{"formula": "wurtzite SiGe", "sg": "P63mc", "case": "-0.75% uniaxial strain along [1-100]", "observed": "Si0.5Ge0.5 (diamond-type random alloy, Fd-3m): highest zone-centre phonon 490 cm⁻¹ (film, 300 K, Raman scattering)", "xc": "GFN1-xTB (tight binding)", "remark": "without LO-TO splitting", "highest optical phonon frequency at Γ [cm-1]": 337}
{"formula": "MgPbZr2O6", "sg": "Pmm2, No. 25", "xc": "SevenNet-0 (machine-learned potential)", "remark": "without LO-TO splitting", "highest optical phonon frequency at Γ [cm-1]": 754}
{"formula": "3C-SiC", "sg": "F-43m, No. 216", "case": "+1% (111) biaxial strain", "observed": "unstrained SiC (3C (zinc blende), F-43m): highest zone-centre phonon 797.5 cm⁻¹ (292 K, FTIR reflectance)", "xc": "GGA-PBE", "remark": "without LO-TO splitting", "highest optical phonon frequency at Γ [cm-1]": 771}
{"formula": "cubic Ba2BiTaO6", "sg": "Fm-3m", "case": "+1.5% uniaxial strain along [001]", "xc": "PET-MAD-S 1.6+D3(BJ) (machine-learned potential)", "remark": "without LO-TO splitting", "highest optical phonon frequency at Γ [cm-1]": 788}
{"formula": "MoSi2-type Hf2Cu", "sg": "I4/mmm, No. 139", "case": "-1.6% (001) biaxial strain", "xc": "SevenNet-l3i5 (machine-learned potential)", "remark": "without LO-TO splitting", "highest optical phonon frequency at Γ [cm-1]": 158}
{"formula": "Al5InN6", "sg": "P31m", "case": "+3% biaxial strain in the (0001) plane", "xc": "GGA-PBE", "remark": "without LO-TO splitting", "highest optical phonon frequency at Γ [cm-1]": 697}
{"formula": "InAlSb2", "sg": "P3m1, No. 156", "case": "ε_[11-20] = +1.5%, uniaxial", "xc": "GGA-PBEsol", "remark": "without LO-TO splitting", "highest optical phonon frequency at Γ [cm-1]": 303}
{"formula": "ZrIr4Ag", "sg": "F-43m, No. 216", "xc": "SevenNet-l3i5 (machine-learned potential)", "remark": "without LO-TO splitting", "highest optical phonon frequency at Γ [cm-1]": 203}
{"formula": "GaAlO3", "sg": "R3m", "xc": "GGA-PBEsol", "remark": "without LO-TO splitting", "highest optical phonon frequency at Γ [cm-1]": 769}
{"formula": "CrMn2Te3", "sg": "C2/m", "xc": "MACE-MPA-0 (machine-learned potential)", "remark": "without LO-TO splitting", "highest optical phonon frequency at Γ [cm-1]": 164}
{"formula": "natrite (Na2CO3)", "observed": "Na2CO3 (C2/m): highest zone-centre phonon 1425 cm⁻¹ (film, 80 K, infrared absorption)", "xc": "GGA-PBE", "remark": "without LO-TO splitting", "highest optical phonon frequency at Γ [cm-1]": 1405}
{"formula": "hexagonal diamond Sn", "observed": "Sn (β-Sn, I41/amd): highest zone-centre phonon 132.5 cm⁻¹ (Γ5 mode, neutron scattering)", "xc": "GFN1-xTB (tight binding)", "remark": "without LO-TO splitting", "highest optical phonon frequency at Γ [cm-1]": 224}
{"formula": "rock-salt ZnO", "sg": "Fm-3m", "case": "+2% uniaxial strain along [110], other dimensions held", "observed": "unstrained ZnO (P63mc): highest zone-centre phonon 551.7 cm⁻¹ (single crystal, 10 K, inelastic neutron scattering)", "xc": "rigid-ion Morse (force field)", "remark": "without LO-TO splitting", "highest optical phonon frequency at Γ [cm-1]": 333}
{"formula": "PtAg4", "sg": "Immm, No. 71", "xc": "SevenNet-l3i5 (machine-learned potential)", "remark": "without LO-TO splitting", "highest optical phonon frequency at Γ [cm-1]": 148}
{"formula": "IrRu7Ge2Si6", "sg": "Pm, No. 6", "xc": "PET-OMat-S (machine-learned potential)", "remark": "without LO-TO splitting", "highest optical phonon frequency at Γ [cm-1]": 406}
{"formula": "TiNiGe half-Heusler", "xc": "GGA-PBE", "remark": "without LO-TO splitting", "highest optical phonon frequency at Γ [cm-1]": 275}
{"formula": "CaSnO3", "sg": "Pm-3m, No. 221", "case": "in the CaTiO3 lattice", "xc": "rigid-ion Morse (force field)", "remark": "without LO-TO splitting", "highest optical phonon frequency at Γ [cm-1]": 980}
{"formula": "MgAl2H8", "case": "2D form", "xc": "PET-OMat-S (machine-learned potential)", "remark": "without LO-TO splitting", "highest optical phonon frequency at Γ [cm-1]": 2031}
{"formula": "InS", "case": "2D form", "xc": "LDA", "remark": "without LO-TO splitting", "highest optical phonon frequency at Γ [cm-1]": 298}
{"formula": "BaTe3", "sg": "P-421m", "xc": "GGA-PBE", "remark": "without LO-TO splitting", "highest optical phonon frequency at Γ [cm-1]": 149}
{"formula": "Mg2ZrTiS6", "sg": "R3, No. 146", "case": "ε_[11-20] = -3%, uniaxial", "xc": "GGA-PBE", "remark": "without LO-TO splitting", "highest optical phonon frequency at Γ [cm-1]": 352}
{"formula": "CoZrP2", "sg": "P4/nmm, No. 129", "xc": "SevenNet-0 (machine-learned potential)", "remark": "without LO-TO splitting", "highest optical phonon frequency at Γ [cm-1]": 373}
{"formula": "GaAl2BSb4", "sg": "P3m1, No. 156", "xc": "SevenNet-0 (machine-learned potential)", "remark": "without LO-TO splitting", "highest optical phonon frequency at Γ [cm-1]": 464}
{"formula": "LiBaBiTeO6", "sg": "F-43m, No. 216", "xc": "GGA-PBE", "remark": "without LO-TO splitting", "highest optical phonon frequency at Γ [cm-1]": 693}
{"formula": "ZrTaSiN", "sg": "R3m", "xc": "LDA", "remark": "without LO-TO splitting", "highest optical phonon frequency at Γ [cm-1]": 554}
{"formula": "AlGaB2P4", "sg": "P-42m, No. 111", "xc": "GGA-PBEsol", "remark": "without LO-TO splitting", "highest optical phonon frequency at Γ [cm-1]": 671}
{"formula": "zinc-blende GaAs", "sg": "F-43m", "case": "+2% biaxial strain in the (001) plane, other dimensions held", "observed": "unstrained GaAs (F-43m): highest zone-centre phonon 268.2 cm⁻¹ (far-infrared ellipsometry)", "xc": "GFN1-xTB (tight binding)", "remark": "without LO-TO splitting", "highest optical phonon frequency at Γ [cm-1]": 199}
{"formula": "CdFe2O4", "sg": "I4_1/amd, No. 141", "observed": "CdFe2O4 (Fd-3m): highest zone-centre phonon 644 cm⁻¹ (powder, Raman)", "xc": "GGA-PBEsol", "remark": "without LO-TO splitting", "highest optical phonon frequency at Γ [cm-1]": 615}
{"formula": "ZnS", "sg": "F-43m, No. 216", "case": "in the ZnSe lattice", "observed": "unstrained ZnS (F-43m): highest zone-centre phonon 278 cm⁻¹ (at 16 K, by Raman scattering)", "xc": "GGA-PBEsol", "remark": "without LO-TO splitting", "highest optical phonon frequency at Γ [cm-1]": 209}
{"formula": "La2CrMnS6", "sg": "Fm-3m", "xc": "MACE-MPA-0 (machine-learned potential)", "remark": "without LO-TO splitting", "highest optical phonon frequency at Γ [cm-1]": 339}
{"formula": "α-CsCl", "case": "-0.75% (111) biaxial strain", "observed": "CsCl (Pm-3m): highest zone-centre phonon 101 cm⁻¹ (film, far-infrared transmission)", "xc": "GGA-PBEsol", "remark": "without LO-TO splitting", "highest optical phonon frequency at Γ [cm-1]": 99}
{"formula": "HfSi7C8", "sg": "P3m1, No. 156", "xc": "PET-OMat-S (machine-learned potential)", "remark": "without LO-TO splitting", "highest optical phonon frequency at Γ [cm-1]": 886}